| Crystal | Symmetry | Case | Theory | Result | observed |
|---|---|---|---|---|---|
| CrBr3 | R-3 | -0.5% uniaxial strain along [1-100] | rev-vdW-DF2 | total magnetic moment per atom 0.75 Bohr magnetons per atom | unstrained CrBr3 (layered rhombohedral, R-3): saturation moment per atom = 0.75 μB (magnetization) |
| ScAlO3 (scandium orthoaluminate) | No. 74 | - | DFT-PBEsol | bulk elastic modulus 205 GPa | ScAlO3 (orthorhombic perovskite, Pnma): bulk modulus = 232 GPa (298 K) |